Calculated properties

PET-OMat-S (machine-learned potential) predicts that NbN (space group #109) (-1% biaxial strain in the (100) plane) has a cell volume per atom of 11 Å3/atom. As measured, unstrained NbN (Fm-3m) has a volume of 10.47 Å³/atom (diffraction).

SevenNet-l3i5 (machine-learned potential) gives TiMoN₂ (space group #156) a single-crystal elastic constant C44 of 73.80 GPa, a VRH Poisson's ratio of 0.313, a speed of sound (longitudinal, polycrystalline) of 7.586 km/s, a v_t (polycrystal) of 3.959 km/s and a Debye temperature Θ_D from the average sound velocity of 610.9 K.

DFT-LDA predicts that Ag₂Te (space group #139) (remark: doubtful: it includes the strain energy of another functional's geometry) has an energy per atom referenced to the P21/c structure of 99.83 meV per atom.

WC gives In4SeS3 (space group Pm) (+3.6% shear strain between [001] and [010]) a calculated minimum direct energy gap of 1.330 eV.

GGA-PBEsol predicts that In₆Se₇ (space group #11) (-1.5% biaxial strain in the (100) plane) has a unit-cell parameter a of 9.518 Å, a lattice parameter b of 4.008 Å, a cell parameter along the c axis of 17.24 Å, a volumetric mass density of 6.372 g/cm^3, a mean nearest-neighbour distance of 2.715 Å and a minimum first-shell coordination distance d_min of Se of 2.653 Å. Experiment gives In6Se7 (P21/m) a = 9.433 Å (on the paper's own axes).

SevenNet-0 (machine-learned potential) gives Ti₂NbAlC₂ (space group #156) a single-crystal elastic constant C44 of 68.73 GPa.

SevenNet-0 (machine-learned potential) predicts that HfZrNb₂O₈ (space group #115) has a single-crystal elastic constant C44 of 14.89 GPa.

r²SCAN predicts that InAl5N6 (space group Cm) has a unit-cell parameter a of 11.66 Å, a lattice parameter b of 3.165 Å, a cell parameter along the c axis of 7.519 Å, a volumetric mass density of 4.129 g/cm^3, a mean nearest-neighbour distance of 1.901 Å and an angle between the a and c axes of the conventional cell of 104.6 deg.

PET-MAD-S 1.6 (machine-learned potential) gives Ag₂CdTl (space group #25) (remark: without LO-TO splitting) an ω_max(Γ) of 135 cm-1.

BLYP gives MoCo₂ (space group #227) (+1.5% uniaxial strain along [001], other dimensions held) a density of states within about 0.2 eV of the Fermi energy of 1.650 states/eV per atom, a DOS spin polarization near E_F of -23.09 % and a highest spin magnetic moment among all atomic sites of 0.632 μ_B.

r²SCAN predicts that Ag2InTaO5 (space group P4mm) (at 10 GPa) has a cell volume per atom of 13 Å3/atom.

GFN1-xTB (tight binding) gives WMoS2Se2 (space group P3m1) (-2% biaxial strain in the (0001) plane) a cell volume per atom of 18 Å3/atom.

r²SCAN predicts that beta-K2CO3 (space group C2/c) (+1.5% uniaxial strain along [010]) (remark: doubtful) has a reciprocal of the direction-averaged inverse hole effective mass of 4.720 m_0.

PET-OMat-S (machine-learned potential) predicts that InAuB2C2 (space group P-3m1) (remark: doubtful: it includes the strain energy of another functional's geometry) has an E_f of 0.4 eV per atom.

MACE-MPA-0+D3(BJ) (machine-learned potential) predicts that Hf2SSe3 (space group P3m1) (+2% biaxial strain in the (0001) plane, other dimensions held) has an E_strain of 7.853 meV per atom and an average in-plane stress (tensile positive) of 2.575 GPa.

PBE+D3(BJ) gives Nb₂PAsS₆ (space group #8) (on the lattice of V2PAsS6) a density of states within about 0.2 eV of the Fermi energy of 0.605 states/eV per atom.

LDA (VWN) gives SnTiTe₄ (space group #164) (at 4.5 GPa) a density of states within about 0.2 eV of the Fermi energy of 0.598 states/eV per atom.

GGA-PBE predicts that CoNiGeSi (space group #4) (+3% biaxial strain in the (010) plane) has a density of states within about 0.2 eV of the Fermi energy of 0.477 states/eV per atom.

r²SCAN predicts that Ge₅C₃ (space group #156) (at 4 GPa) has a density of states within about 0.2 eV of the Fermi energy of 0.304 states/eV per atom.

SevenNet-l3i5 (machine-learned potential) predicts that fcc CrH₂ (remark: not the ground state) has a VRH shear modulus G of 69.34 GPa, a Young's modulus E in the Hill approximation of 187.8 GPa, a single-crystal elastic constant C11 of 315.9 GPa, a single-crystal elastic constant C12 of 164.6 GPa, a single-crystal elastic constant C44 of 65.43 GPa and a VRH Poisson's ratio of 0.354.

DFT-LDA gives Sb₂Te₃ (space group #166) (-1.5% biaxial strain in the (0001) plane) (remark: without LO-TO splitting) an ω_max(Γ) of 177 cm-1. Measurements on unstrained Sb2Te3 (rhombohedral, R-3m) find a highest zone-centre phonon of 165 cm⁻¹ (Raman spectroscopy).

PBE0@PBE gives InGaS₂ (space group #187) (+3% biaxial strain in the (0001) plane) a calculated minimum direct energy gap of 1.910 eV.

r²SCAN+D3(BJ) predicts that spinel Sn₃N₄ (space group #227) has a double refraction (n_e − n_o) of 0.000.

GGA-PBE gives cubic ReO3 (space group Pm-3m) an average band velocity magnitude at E_F of 8.486 10⁵ m/s.